Simulation summary

Formula & Space group & Method & V/N [Å³/atom] & measured \\
\hline
tetragonal Sr$_{2}$Pd$_{3}$CuGa$_{4}$ & P-4m2, no. 115 & r²SCAN & 20 & - \\
cubic BaSrIn$_{2}$ & Fm-3m, no. 225 & r²SCAN & 36 & - \\
triclinic C$_{17}$H$_{17}$ClN$_{2}$O & P-1, no. 2 & r2SCAN+rVV10 & 9 & - \\
RbPtPaTe3 & Cmcm & r2SCAN+rVV10 & 32 & - \\
triclinic C$_{13}$H$_{10}$CrO$_{5}$S & P-1, no. 2 & r2SCAN+rVV10 & 11 & - \\
monoclinic CrV$_{2}$S$_{4}$ & C2/m, no. 12 & r²SCAN & 16 & - \\
cubic HfFe$_{4}$Ir & F-43m, no. 216 & r²SCAN & 13 & - \\
tetragonal Ti$_{5}$B$_{2}$Te & I4/mcm, no. 140 & r²SCAN & 14 & - \\
monoclinic Ti$_{4}$Ta$_{2}$C$_{3}$As$_{3}$ & C2/c, no. 15 & r²SCAN & 14 & - \\
Ta2MnPt9 & P4/mmm & r²SCAN & 15 & - \\
trigonal ZrCrAs$_{2}$ & P-3m1, no. 164 & r²SCAN & 19 & - \\
SrLa3Zn2 & P4/mmm & r²SCAN & 33 & - \\
monoclinic Pd$_{2}$V$_{2}$O$_{7}$ & C2/c, no. 15 & r²SCAN & 16 & - \\
CuMnNp2O8 & Cmmm & r²SCAN & 12 & - \\
tetragonal ZrFeCoGe$_{2}$ & I-4m2, no. 119 & r²SCAN & 15 & - \\
monoclinic Zr$_{4}$GeTe$_{4}$ & C2/m, no. 12 & r2SCAN+rVV10 & 26 & - \\
FeNi3 & P4/mmm & r²SCAN & 11 & FeNi3 (Pm-3m): volume 11.14 Å³/atom (diffraction) \\
tetragonal Cu$_{2}$AsSe$_{4}$ & P-42m, no. 111 & r²SCAN & 23 & - \\
Al2AmS4 & Cccm & r²SCAN & 23 & - \\
cubic Pd$_{2}$AgBi & Fm-3m, no. 225 & r²SCAN & 18 & - \\
tetragonal BaSr$_{2}$Ca$_{2}$F$_{10}$ & I4/mmm, no. 139 & r²SCAN & 16 & - \\
MgNb2Ir2 & P4/mbm & r²SCAN & 17 & - \\
AgPt4Se8 & F-43m & r²SCAN & 23 & - \\
NdP5 & P21/m & r²SCAN & 22 & - \\
triclinic Pd$_{2}$Au$_{6}$Ga & P-1, no. 2 & r²SCAN & 17 & - \\
LiPb2MnO6 & R3 & r²SCAN & 12 & - \\
rhombohedral PaOSBr & R3m, no. 160 & r2SCAN+rVV10 & 22 & - \\
BaGaB4O8(OH)·H2O & P-1 & r²SCAN & 11 & volume 10.69 Å³/atom (293 K, diffraction) \\
monoclinic CrPd$_{2}$Au$_{6}$ & C2/m, no. 12 & r²SCAN & 17 & - \\
orthorhombic YZn$_{3}$ & Cmcm, no. 63 & r²SCAN & 18 & YZn3 (Pnma): volume 18.62 Å³/atom (diffraction) \\
orthorhombic Co$_{5}$Ni$_{2}$Ga & Amm2, no. 38 & r²SCAN & 11 & - \\
orthorhombic RhCu$_{5}$ & Cmmm, no. 65 & r²SCAN & 12 & - \\